crystal, symmetry, system, experiment, functional, remark, result
CaPt2Sb2, P4/nmm, -, -, PBEsol, -, volume 22.3 Å³ per atom
La2Ir3NiAs2P2, P2, 2 + 2 superlattice, -, PBEsol+DMFT, -, maximum PM-phase persistent d-shell moment 0.138 μ_B; largest instantaneous d-shell magnetic moment 1.010 μ_B; quasiparticle mass renormalisation 1.114
W3Pb, #223, -, -, SCAN, -, spectral reflectance at 589 nm 54.66 %; n(589 nm) 4.541; extinction coefficient at 589 nm 3.060; n(193 nm) 1.955; extinction coefficient at 193 nm 2.568
TaSeS, Cm, -, -, rev-vdW-DF2, -, "near-Fermi-level density of states (DOS, window half-width ≈ 0.4 eV) 0.475 states/eV per atom"
Nb6CoRh, #200, "(1,1) superlattice", -, r2SCAN, -, "near-Fermi-level density of states (DOS, window half-width ≈ 0.4 eV) 0.875 states/eV per atom"
Sr4Hg3Ga, Pmm2, -, -, LDA, doubtful: it includes the strain energy of another functional's geometry, ΔHf -0.52 eV atom⁻¹
α-manganese monoselenide, #225, -, -, AM05, not the ground state, "near-Fermi-level density of states (DOS, window half-width ≈ 0.4 eV) 0.618 states/eV per atom; spin polarization near EF -33.47 %; maximum atom-resolved spin moment 4.286 μ_B"
ordered YIn0.5Ga0.5CO, #156, "(1,1) superlattice", -, MACE-MPA-0 (machine-learned potential), -, Debye temperature ΘD from the average sound velocity 407.1 K
MnCdSe2, P-6m2, 2 + 2 superlattice, -, TASK, not the ground state, maximum atom-resolved spin moment 4.538 μ_B
ordered LaYMgAl0.5Ga0.5, #28, "(2,2) superlattice", -, PET-OMat-S (machine-learned potential), -, shear modulus (VRH average) 21.69 GPa; Hill-averaged Young's modulus 55.56 GPa; VRH Poisson's ratio 0.281; polycrystalline longitudinal sound velocity 3.936 km/s; transverse sound velocity vt of the polycrystalline aggregate 2.173 km/s; Debye temperature ΘD from the average sound velocity 239.8 K
ordered BaAg2ZnSi0.5Ge0.5, #31, "(2,2) superlattice", -, PET-OMat-S (machine-learned potential), doubtful: it relaxed to a cell whose proportions differ from the given one's by over 8%, volume 23.7 Å³ per atom
ZrNbFe, P4/mmm, 1 + 1 superlattice, -, LDA, -, "near-Fermi-level density of states (DOS, window half-width ≈ 0.4 eV) 0.888 states/eV per atom; spin polarization near EF 2.51 %; maximum atom-resolved spin moment 0.658 μ_B; spin-orbit-induced magnetic anisotropy energy (positive for an easy axis) -0.002 meV atom⁻¹; K_MCA (> 0 for an easy axis) -0.018 MJ/m³; orbital moment of the most magnetic element 0.010 μ_B"
ordered HfZr0.5Ti0.5CSi, #6, "(1,1) superlattice", -, PBEsol+DMFT, -, maximum PM-phase persistent d-shell moment 0.076 μ_B; largest instantaneous d-shell magnetic moment 1.570 μ_B; quasiparticle mass renormalisation 1.045
Ti3Nb3Si2, #25, "(1,1) superlattice", -, r2SCAN, -, density ρ 6.169 g/cm3; average nearest-neighbor distance 2.677 Å; cell length a 4.531 Å; b-axis lattice constant 5.382 Å; c-axis length 5.282 Å; average bond length from Ti to its 12 closest atoms 2.854 Å
TaNi4Zn, #216, -, -, LDA, -, largest normal-mode wavenumber at the simulation cell's Brillouin-zone center 449.9 cm⁻¹; VRH Poisson's ratio 0.316; polycrystalline longitudinal sound velocity 5.726 km/s; transverse sound velocity vt of the polycrystalline aggregate 2.970 km/s; Debye temperature ΘD from the average sound velocity 437.9 K
neptunyl difluoride, -, nanosheet, -, LDA+U, doubtful, theoretical band-gap energy 0.00 eV
CdZn2SeTe2, C222, -, -, HISS, -, volume 25.6 Å³ per atom
TiSe, P-6m2, -, TiSe (P63/mmc): volume 17.06 Å³/atom (diffraction), GFN1-xTB (tight binding), -, volume 18.3 Å³ per atom
Sc2AuCd, #123, -, -, TM, -, "near-Fermi-level density of states (DOS, window half-width ≈ 0.4 eV) 0.894 states/eV per atom"
TiSnS4, Imma, 1 + 1 superlattice, -, PET-OMat-S (machine-learned potential), -, Debye temperature ΘD from the average sound velocity 309.8 K
Mo2IrCo, #139, -, -, PBEsol, -, ΔHf -0.15 eV atom⁻¹
PdCd2Cu2Au2, #6, "(2,2) superlattice", -, PBEsol, -, ΔHf -0.06 eV atom⁻¹
ZrSnPt2S2Se6, #6, "(1,1) superlattice", -, HSE06+D3(BJ), -, theoretical band-gap energy 1.07 eV
delafossite silver aluminium oxide, #166, -, -, r2SCAN, doubtful, hole effective mass mh* harmonically averaged over directions 1.172 mₑ